Calculated properties

DFT-r2SCAN gives perovskite potassium tantalum oxide ((111) in-plane biaxial strain of +2.4%) a mean atomic volume of 13.1 Å^3/atom. Experimentally, unstrained KTaO3 (Pm-3m) has a volume of 12.69 Å³/atom (298 K, diffraction).

DFT (LDA) predicts that Al2GaAs3 [I-4m2] has a mean atomic volume of 22.4 Å^3/atom.

DFT-PBE gives NaCl-type lanthanum phosphide ((001) in-plane biaxial strain of -1.5%) a mean atomic volume of 27.0 Å^3/atom. In experiments on unstrained LaP (Fm-3m), the volume is 27.18 Å³/atom (diffraction).

rVV10 gives Ni₁₁Ge₂Te₄ [#99] ((001) in-plane biaxial strain of +2%) a mean atomic volume of 16.1 Å^3/atom.

PBE+D4 gives Si₂P₂O [#36] ((001) in-plane biaxial strain of -1%) a mean atomic volume of 17.1 Å^3/atom.

DFT-PBEsol predicts that inverse perovskite Ba₃PbO [#221] has a mean atomic volume of 32.0 Å^3/atom. In the lab, Ba3PbO (Pm-3m) shows a volume of 32.54 Å³/atom (diffraction).

MACE-MPA-0 (machine-learned potential) predicts that NiAs-type AlAs [P63/mmc] has a mean atomic volume of 18.6 Å^3/atom. Measurements on AlAs (F-43m) find a volume of 22.67 Å³/atom (diffraction).

DFT-PBEsol gives Y₄As₂O₃ [#187] a mean atomic volume of 18.5 Å^3/atom.

DFT-r2SCAN gives lanthanum tantalate (LaTaO₄) [#15] a mean atomic volume of 13.8 Å^3/atom. In experiments on LaTaO4 (Cmc21), the volume is 13.70 Å³/atom (diffraction).

PET-OMat-S (machine-learned potential) predicts that BiNb₂SbS₄ [#164] ((0001) in-plane biaxial strain of +1%) has a mean atomic volume of 22.0 Å^3/atom.

DFT-PBEsol gives TaNb3P4 [R-3m] a mean atomic volume of 15.8 Å^3/atom.

PBE+D3 predicts that villiaumite (sodium fluoride) has a mean atomic volume of 12.4 Å^3/atom. As measured, it has a volume of 12.49 Å³/atom (341 K, diffraction).

DFT-PBEsol predicts that body-centered cubic vanadium has a mean atomic volume of 13.0 Å^3/atom. Experiment gives V (Im-3m) a volume of 13.94 Å³/atom (diffraction).

PBE+D3(BJ) gives Ga₄TeSe₂S [#156] ((0001) in-plane biaxial strain of -1.2%) a mean atomic volume of 24.6 Å^3/atom.

PET-OMAD-S (machine-learned potential) gives Ti2Nb3N5 [R-3m] a mean atomic volume of 10.0 Å^3/atom.

rigid-ion Morse (force field) gives SrFe₂ZrO₆ [#123] (under an applied pressure of 16 GPa) a mean atomic volume of 10.4 Å^3/atom.

PET-OMAD-S (machine-learned potential) gives MgZn5O6 [P31m] (+1% biaxial strain in the (10-10) plane) a mean atomic volume of 11.9 Å^3/atom.

MACE-MPA-0 (machine-learned potential) predicts that AgCuMn₂Sb₂ [#115] ((001) in-plane biaxial strain of -0.75%) has a mean atomic volume of 18.6 Å^3/atom.

DFT-r2SCAN gives AgHgBiS₃ [#9] a mean atomic volume of 23.9 Å^3/atom.

PBE+D4 predicts that hexagonal rubidium arsenide ((0001) in-plane biaxial strain of +2%) has a mean atomic volume of 46.4 Å^3/atom.

vdW-DF gives WPF [P-6m2] a mean atomic volume of 16.3 Å^3/atom.

DFT-PBEsol gives ZrTiNb₄N₆ [#5] ((001) in-plane biaxial strain of +1.6%) a mean atomic volume of 10.7 Å^3/atom.

SCAN predicts that SnSi₃ [#160] (-1.5% axial strain in the [0001] direction) has a mean atomic volume of 23.2 Å^3/atom.

DFT-PBE predicts that PbSrZr₂O₆ [#121] has a mean atomic volume of 14.3 Å^3/atom.